Calculated properties

compound, space group, method, result, measured
Sr2Ge2Si, Fmmm, r2SCAN, computed E_g 0.00 eV, -
Nowotny–Juza LiMgAs (331) surface, -, r2SCAN, E_surf 0.73 J/m^2, -
Cr4 N5 Zn1, "I4/m, #87", r2SCAN, largest site-resolved magnetic moment 2.23 Bohr magnetons; magnetisation μ_0M 0.00 T; spin polarization ratio at the Fermi energy (absolute value) 0.00 %; energy gain of the FM state over the most stable alternative spin configuration -112 meV per magnetic atom, -
barium selenide, "Cmcm, #63", r2SCAN+rVV10, average volume per atom 33.4 Å^3/atom, BaSe (Fm-3m): volume 35.94 Å³/atom (diffraction)